DFT results

HSE06, with r2SCAN's spin-orbit correction run on GaLaTe2 in R-3m, light: 638, lifetime: 1, gap: HSE06, bands: semilocal finished: calculated absorber band gap in the cell = 0.66 eV
HSE06, with r2SCAN's spin-orbit correction run on Ba2OBr2 in Ibam finished: calculated absorber band gap in the cell = 4.51 eV
HSE06, with r2SCAN's spin-orbit correction run on CdAg2GeTe4 in I-4 finished: calculated absorber band gap in the cell = 0.60 eV
HSE06, with r2SCAN's spin-orbit correction run on bismuthinite (bismuth sulfide) in Pnma, light: 520, lifetime: 1, gap: HSE06, bands: semilocal finished: calculated absorber band gap in the cell = 1.49 eV; vs measured: band gap = 1.3 eV (orthorhombic)
HSE06, with r2SCAN's spin-orbit correction run on AlGa2Te3 in C2/m finished: calculated absorber band gap in the cell = 1.86 eV
HSE06, with r2SCAN's spin-orbit correction run on chalcopyrite zinc silicon arsenide, light: sun, lifetime: 1, gap: HSE06, bands: semilocal finished: calculated absorber band gap in the cell = 1.71 eV; vs measured: band gap = 1.7 eV (chalcopyrite, 298 K)
HSE06, with r2SCAN's spin-orbit correction run on GaSbTe in Pnma finished: calculated absorber band gap in the cell = 0.79 eV
G₀W₀@r2SCAN, with r2SCAN's spin-orbit correction run on cesium tetrathiomolybdate in Pnma, light: 405, lifetime: 1, gap: G0W0, bands: semilocal finished: calculated absorber band gap in the cell = 3.36 eV
HSE06, with r2SCAN's spin-orbit correction run on In2Ba3O6 in I4/mmm finished: calculated absorber band gap in the cell = 2.10 eV; vs measured: band gap = 2.8 eV (tetragonal, powder)
HSE06, with r2SCAN's spin-orbit correction run on 2H-tungsten ditelluride finished: calculated absorber band gap in the cell = 1.05 eV; vs measured: WTe2 (1T' monolayer, Pmn21): band gap = 0.06 eV (monolayer, film, ARPES)
G₀W₀@r2SCAN, with r2SCAN's spin-orbit correction run on germanium ditelluride in I-42d, light: sun, lifetime: 1, gap: G0W0, bands: semilocal finished: calculated absorber band gap in the cell = 0.79 eV; vs measured: GeTe2 (phase not stated): optical gap = 0.7 eV (film, crystallised by annealing at 200 C, 100 nm thick, Tauc plot)
HSE06, with r2SCAN's spin-orbit correction run on ordered CuIn0.5Al0.5Se2 in I-4 finished: calculated absorber band gap in the cell = 1.48 eV
HSE06, with r2SCAN's spin-orbit correction run on ordered ZnSnSb0.5P1.5 in C2 finished: calculated absorber band gap in the cell = 0.99 eV
G₀W₀@r2SCAN, with r2SCAN's spin-orbit correction run on PdNa2S2 in Cmc21, light: 405, lifetime: 1, gap: G0W0, bands: semilocal finished: calculated absorber band gap in the cell = 2.32 eV
HSE06, without spin-orbit coupling run on Sm2O2Se in P-3m1 (remark: 4f levels left out) finished: calculated absorber band gap in the cell = 3.11 eV
HSE06, with r2SCAN's spin-orbit correction run on InSc3S6 in R3 finished: calculated absorber band gap in the cell = 2.37 eV